First-principles data

| formula | symmetry | system | functional | remark | result | experiment |
|---|---|---|---|---|---|---|
| IrMgP | P21/c | Pt at the Ir position, x_Pt = 12.5% | WC | - | electronic density of states near the Fermi level (within about 0.4 eV) 0.232 states/eV per atom | - |
| IrHf2 | Fd-3m | - | HISS | - | electronic density of states near the Fermi level (within about 0.4 eV) 0.644 states/eV per atom | - |
| NiCu2Pt6WMo2 | Amm2 | - | EAM (force field) | - | G_VRH 44.04 GPa; Young's modulus (Voigt–Reuss–Hill average) 122.8 GPa; highest Γ-point phonon frequency of the simulation cell 207.8 cm⁻¹; mixing enthalpy with respect to Cmmm Mo2WPt6Cu3 and Cmmm Mo2WPt6Ni3 1.070 meV atom⁻¹; polycrystalline Poisson's ratio ν (Hill average) 0.394; longitudinal sound speed in the polycrystalline material 3.896 km/s | - |
| InNb5 | P4/mmm | neutral In vacancy defect, supercell of 24 atoms | PBEsol | - | electronic density of states near the Fermi level (within about 0.4 eV) 0.923 states/eV per atom | - |
| LuOBr | R-3m | sheet, 2 layers | LDA | - | ionization energy 7.27 eV | - |
| (100) Sn2Ir2Ba surface | I4/mmm | 6.7 Å thick layer | optB88-vdW | - | electronic density of states near the Fermi level (within about 0.2 eV) 0.563 states/eV per atom | - |
| (010) Ga2NiSc surface | Cmcm | 9.5 Å thick layer | HSE06 | - | WF 3.37 eV | - |
| (110) VNiO4 surface | C2/c | 9.0 Å thick layer | HSE06 | - | net spin moment 0.33 μ_B/atom | - |
| Hf3Co2Ge4 | C2/m | Ga at the Ge position (3-fold site), substitution level 1/16 | PBEsol | doubtful: the cells may be in different spin or electronic states, so their differences needn't come from the stated change | electronic density of states near the Fermi level (within about 0.4 eV) 0.538 states/eV per atom | - |
| (100) RaLi2GeSe4 surface | I-42m | 3.5 Å thick layer | HSE06 | - | calculated Eg^dir 2.586 eV | - |
| Bi3Sn6In6Cu8Sb | Pm | - | MACE-MPA-0 (machine-learned potential) | - | mixing enthalpy with respect to R3m Cu4In3Sn3Sb2 and R3m Cu4In3Sn3Bi2 -2.166 meV atom⁻¹ | - |
| TiZr2HfO8 | P-42m | neutral Zr self-interstitial, supercell of 24 atoms | r2SCAN+rVV10 | - | calculated widest gap in the density of states around EF 2.482 eV; calculated energy gap between occupied and unoccupied states 0.760 eV | - |
| SiGe2Sb3Te9 | Cm | - | LDA | - | electronic density of states near the Fermi level (within about 0.4 eV) 0.486 states/eV per atom | - |
| MgScAu2 | P63/mmc | - | PBEsol | - | calculated band-gap energy 0.00 eV | - |
| HgCu2SbS4 | Fmm2 | - | LDA | - | electronic density of states near the Fermi level (within about 0.4 eV) 0.325 states/eV per atom | - |
| Sc8Ge3BiTe4 | R-3m | neutral Sc vacancy defect (next to 1 Bi, 2 Ge and 3 Te), 32-site supercell, all Δμ = 0 relative to the elemental phases | HSE06 | doubtful: it includes the strain energy of another functional's geometry | formation enthalpy 3.23 eV | - |
| CsIBr2 | R-3m | (11-20) surface, 12.8 Å film | HSE06 | - | ionization energy 6.66 eV | - |
| AlAgO2 | P63/mmc | Pt at the Ag position, substitution level 1/8 | HSE06 | - | calculated widest gap in the density of states around EF 0.891 eV; total magnetization of the cell 1 μ_B; highest spin moment of any atom 0.295 μ_B | undoped AlAgO2 (Pna21): band gap = 2.95 eV (powder) |
| GaCrMg14 | P-6m2 | neutral Ga self-interstitial, supercell of 32 atoms | r2SCAN | doubtful | total magnetization of the cell 8.521 μ_B | - |
| Tl6Na2TeBr7 | Cm | middle dopant–dopant configuration | r2SCAN | - | calculated energy gap between occupied and unoccupied states 1.195 eV | - |
| (11-20) PdPt2Ge4 surface | R-3m | 6.0 Å thick layer | PBEsol | - | WF 4.69 eV | - |
| Ni3Pd3Fe2 | Pmmm | neutral O interstitial defect, supercell of 32 atoms | PBEsol | - | max. displacement of host atoms 0.255 Å | - |
| (10-10) Al3NiIr2Y3 surface | P-62m | 17.9 Å thick layer | r2SCAN | - | surface formation energy 1.64 J/m2 | - |
| GdNaSe2 | R-3m | - | PBEsol | - | highest spin moment of any atom 6.936 μ_B | - |
| Pb4Sn2Te3Se3 | C2/m | - | OFR2 | doubtful: the gap is so narrow that the bands may be inverted | electron effective mass 0.13 m0 | - |
| Sc2ZrZn | P4/mmm | - | PBEsol | - | electronic density of states near the Fermi level (within about 0.4 eV) 1.016 states/eV per atom | - |
| MoWS3Te | Pm | 2D sheet, 1L nanosheet | HSE06+D3 | - | average nearest-neighbor distance 2.436 Å; geometric thickness (center to center of the outermost atoms) 3.480 Å; cell length a 3.224 Å; lattice parameter b 5.555 Å | - |
| In2AuCoSb2 | R-3m | (11-20) surface, 8.9 Å film | HSE06 | - | calculated band-gap energy 0.00 eV | - |
| (001) AgMg2Sr surface | Cmcm | 12.6 Å thick layer | r2SCAN | - | average nearest-neighbor distance 2.923 Å; slab thickness between the outermost nuclei 11.44 Å; closest atom–atom distance 2.777 Å | - |
| NiYGe2 | Cmcm | - | optPBE-vdW | doubtful: it includes the strain energy of another functional's geometry | ΔEf -0.68 eV per atom | - |
| AlInBP3 | Pmn21 | Sn at the In position, substitution level 1/4 | r2SCAN | - | cell length a 3.720 Å; lattice parameter b 11.58 Å; cell length c 5.186 Å; average distance from the dopant site to its 4 nearest neighbors 2.535 Å; volumetric strain based on volume per atom -0.505 % | - |
| Al8AgNi6Pt | Cmmm | neutral Ni-on-Al antisite defect (8-fold site), supercell of 32 atoms | HSE06 | - | electronic density of states near the Fermi level (within about 0.4 eV) 0.314 states/eV per atom | - |